Computed values

CuFeF4 [P21/c] by r²SCAN+U => maximum magnetic moment on an individual atom 3.47 μ_B, magnetisation μ0M 0.00 T
LiMnO2 [P21] by r²SCAN+U+rVV10 => maximum magnetic moment on an individual atom 3.29 μ_B, magnetisation μ0M 0.00 T, magnetic energy difference ΔE = E_other − EFM (lowest-energy other order) -63.2 meV per magnetic atom [experiment: LiMnO2 (Pmmn): ordered moment 3.69 μB (for Mn, 11 K, neutron powder diffraction)]
GdHg7 [Fm-3m] by DFT (r2SCAN) => maximum magnetic moment on an individual atom 7.52 μ_B, magnetisation μ0M 0.50 T, magnitude of the spin polarisation P at the Fermi energy 30 %, magnetic energy difference ΔE = E_other − EFM (lowest-energy other order) 77 meV per magnetic atom
MnRhPdSn [F-43m] by DFT (r2SCAN) => maximum magnetic moment on an individual atom 4.12 μ_B, magnetisation μ0M 0.84 T, magnitude of the spin polarisation P at the Fermi energy 27 %, magnetic energy difference ΔE = E_other − EFM (lowest-energy other order) 7 meV per magnetic atom
BiClMnO2 [Cm] by r²SCAN+rVV10 => maximum magnetic moment on an individual atom 4.04 μ_B, magnetisation μ0M 0.00 T, magnetic energy difference ΔE = E_other − EFM (lowest-energy other order) -15.8 meV per magnetic atom
2H-NbTe2 [P63/mmc] by r²SCAN+rVV10 => maximum magnetic moment on an individual atom 0.59 μ_B, magnetisation μ0M 0.00 T, magnitude of the spin polarisation P at the Fermi energy 0.0 %, magnetic energy difference ΔE = E_other − EFM (lowest-energy other order) -1 meV per magnetic atom
CdMnTe2 [Pmc21] by r²SCAN+rVV10 => maximum magnetic moment on an individual atom 4.34 μ_B, magnetisation μ0M 0.00 T, magnetic energy difference ΔE = E_other − EFM (lowest-energy other order) -63 meV per magnetic atom
As2CrK3 [Ibam] by DFT (r2SCAN) => maximum magnetic moment on an individual atom 3.17 μ_B, magnetisation μ0M 0.18 T, magnitude of the spin polarisation P at the Fermi energy 100 %, magnetic energy difference ΔE = E_other − EFM (lowest-energy other order) 5.1 meV per magnetic atom
CrF3Rb [P-62m] by r²SCAN+U => maximum magnetic moment on an individual atom 2.83 μ_B, magnetisation μ0M 0.00 T, magnetic energy difference ΔE = E_other − EFM (lowest-energy other order) -103.2 meV per magnetic atom
Mn2Mo3O8 [R3m] by r²SCAN+U+rVV10 => maximum magnetic moment on an individual atom 4.17 μ_B, magnetisation μ0M 0.00 T, magnetic energy difference ΔE = E_other − EFM (lowest-energy other order) -23 meV per magnetic atom [experiment: Mn2Mo3O8 (P63mc): ordered moment 4.3 μB (for Mn, 4.2 K, neutron powder diffraction)]
Gd2O [R-3m] by DFT (r2SCAN) => maximum magnetic moment on an individual atom 7.17 μ_B, magnetisation μ0M 0.00 T, magnetic energy difference ΔE = E_other − EFM (lowest-energy other order) -144.1 meV per magnetic atom
Cl8Fe3O2Tl3 [Fmm2] by r²SCAN+U+rVV10 (remark: the magnetic order is undecided) => maximum magnetic moment on an individual atom 3.59 μ_B, magnetisation μ0M 0.14 T, magnetic energy difference ΔE = E_other − EFM (lowest-energy other order) -190 meV per magnetic atom
Ca3Ir3Nd2O12 [P-62m] by DFT-PBE (remark: 4f moments left out) => maximum magnetic moment on an individual atom 0.42 μ_B, magnetisation μ0M 0.03 T, magnitude of the spin polarisation P at the Fermi energy 3 %, magnetic energy difference ΔE = E_other − EFM (lowest-energy other order) -1 meV per magnetic atom
GdIS [Pmmn] by DFT-PBE => maximum magnetic moment on an individual atom 6.88 μ_B, magnetisation μ0M 0.00 T, magnetic energy difference ΔE = E_other − EFM (lowest-energy other order) -6 meV per magnetic atom
CaGdO6Ti2 [Pmn21] by DFT (r2SCAN) => maximum magnetic moment on an individual atom 6.83 μ_B, magnetisation μ0M 0.61 T, magnitude of the spin polarisation P at the Fermi energy 93 %
C2Gd7Tl3 [Cmmm] by DFT (r2SCAN) => maximum magnetic moment on an individual atom 7.04 μ_B, magnetisation μ0M 1.99 T, magnitude of the spin polarisation P at the Fermi energy 81 %, magnetic energy difference ΔE = E_other − EFM (lowest-energy other order) 16 meV per magnetic atom